{"formula": "Ag3NiPd2Sn2", "sg": "Pm", "case": "point defect Au_Pd (site 2 of 2), 1/8 substitution", "xc": "HSE03", "density of states within about 0.4 eV of the Fermi energy [states/eV per atom]": 0.355}
{"formula": "(010) trivanadium tetrasulfide surface", "sg": "C2/m", "case": "slab thickness = 4.8 Å", "xc": "MACE-MPA-0 (machine-learned potential)", "remark": "not the ground state", "surface energy [J/m2]": 0.75}
{"formula": "chalcopyrite silver aluminium telluride", "xc": "r2SCAN", "theoretical bandgap [eV]": 1.68, "expt.": "band gap = 2.27 eV (300 K, room-temperature measurement quoted from Tell et al.)"}
{"formula": "AgHg2AlTe4", "sg": "I-42m", "case": "Pt substituting for Ag, 1 in 4", "xc": "r2SCAN", "remark": "doubtful", "substitutional energy [eV]": 1.07}